CrIrPd6 [P4/mmm] / MS-B86bl (remark: doubtful) / magnetization M: 0.25 μ_B/atom
B19 PtNb / r2SCAN meta-GGA / mean density of states in a window of roughly ±0.2 eV centred on EF: 0.799 states/eV per atom / Fermi velocity averaged over the Fermi surface: 4.395 10⁵ m/s / shear modulus (VRH average): 111.6 GPa / Young's modulus (Voigt–Reuss–Hill average): 291.0 GPa / ν_VRH: 0.304 / longitudinal sound velocity vl (polycrystalline): 5.186 km s⁻¹
Hg2Pb2SeTe3 [Cm] / r2SCAN meta-GGA / formation enthalpy: -0.32 eV atom⁻¹
Ni2TiLaGe2 [P-3m1] / r2SCAN meta-GGA / mean density of states in a window of roughly ±0.2 eV centred on EF: 0.589 states/eV per atom
V5Nb [Cmmm] / r2SCAN meta-GGA (remark: without LO-TO splitting) / highest Γ-point phonon frequency: 270 cm⁻¹
Fe2La2O3S2 [I4/mmm], +2.4% strain applied along the [110] axis / r2SCAN meta-GGA / magnetization M: 0.89 μ_B/atom
MgCd3SSe3 [P3m1] / HSE06 hybrid DFT / atomic volume: 27.4 Å^3/atom
GaIn3P3Sb [Cm] / PBEsol+D3 / calculated Eg: 0.00 eV
HgSnPb3Te5 [R3m] / OFR2 / atomic volume: 31.8 Å^3/atom
Ga2S2Te [Immm] / TM / formation enthalpy: -0.40 eV atom⁻¹
TiAgLaO4 [P4/nmm], at 3 GPa / HSE06 hybrid DFT / calculated Eg: 3.11 eV
HfBe2 [P6/mmm], +1.5% strain applied along the [11-20] axis / DFT (PBEsol) / atomic volume: 13.0 Å^3/atom
BiLuO4 [P2/c] / r2SCAN meta-GGA / calculated min. direct gap: 0.984 eV
Al8Ga2P4Sb5As [C2] / DFT (PBEsol) / effective mass of electrons: 0.17 mₑ
CO2 (carbon dioxide) [Pbcn], at 6 GPa / rVV10 / atomic volume: 11.0 Å^3/atom; vs experimental value: CO2 (Pa-3) at ambient pressure: volume = 14.82 Å³/atom (150 K, diffraction)
Al2Te3 (dialuminum tritelluride) [Imm2], keeping the Ga2Te3 lattice / CHGNet 0.3.0 (machine-learned potential) / bulk modulus: 20 GPa
Al4ScN5 [Immm] / MACE-MPA-0 (machine-learned potential) / bulk modulus: 219 GPa
Hf5Ru [P4/mmm], on the lattice of Nb5Ru / DFT (PBEsol) / mean density of states in a window of roughly ±0.2 eV centred on EF: 1.226 states/eV per atom
AlRu4Ti5 [P4/mmm] / DFT (PBEsol) / bulk modulus: 198 GPa
Pt4Zr3Sb4 [I-42m] / r2SCAN+D3(BJ) (remark: doubtful) / orientationally averaged effective hole mass (harmonic average): 0.496 mₑ
RuZr2Hf3N6 [P3m1] / PET-OMAD-S (machine-learned potential) / formation enthalpy: -1.42 eV atom⁻¹
PdNiHf8 [P4/mmm], -2% strain applied along the [110] axis / r2SCAN meta-GGA / atomic volume: 20.0 Å^3/atom
TiIn2F6 [P-3m1] / WC / calculated Eg: 3.14 eV
SnInAg [F-43m] / DFT-LDA / mean density of states in a window of roughly ±0.2 eV centred on EF: 0.354 states/eV per atom / Fermi velocity averaged over the Fermi surface: 9.746 10⁵ m/s / C11: 62.82 GPa / C12: 64.71 GPa / C44: 0.62 GPa
SnCoAu2 [P4/mmm] / r2SCAN meta-GGA (remark: doubtful: it relaxed to a cell whose proportions differ from the given one's by over 8%) / mean density of states in a window of roughly ±0.2 eV centred on EF: 0.553 states/eV per atom / Fermi velocity averaged over the Fermi surface: 5.372 10⁵ m/s / spin polarisation in the vicinity of the Fermi level: -54.44 % / maximum local spin moment: 2.118 μ_B
C6H4S4 [P21/c], at 6 GPa / rVV10 (remark: without LO-TO splitting) / highest Γ-point phonon frequency: 3181 cm⁻¹
Zn2BePbTe4 [P3m1] / DFT (PBEsol) / formation enthalpy: -0.25 eV atom⁻¹
Pb2MnO3 [P-3m1], on the lattice of Ba2MnO3 / r2SCAN meta-GGA / maximum local spin moment: 4.566 μ_B
TiS2 [Pa-3] / rev-vdW-DF2 / transverse sound velocity vt of the polycrystalline aggregate: 3.335 km s⁻¹ / elastic-constant Debye temperature TD: 427.0 K; vs experimental value: TiS2 (P-3m1): Debye temperature = 234 K (powder, calorimetric, from T^3 term, counting one atom per formula unit, low-temperature heat capacity)
Ag6Au2Mn [P-1], -2% strain applied along the [100] axis / HISS / magnetization M: 0.52 μ_B/atom
Hf3Ca4O10 [I4/mmm] / r2SCAN meta-GGA / atomic volume: 13.7 Å^3/atom
GaAl [R-3m] / MACE-MPA-0 (machine-learned potential) / softest optical mode frequency at q = 0 (negative if unstable): 81.82 cm⁻¹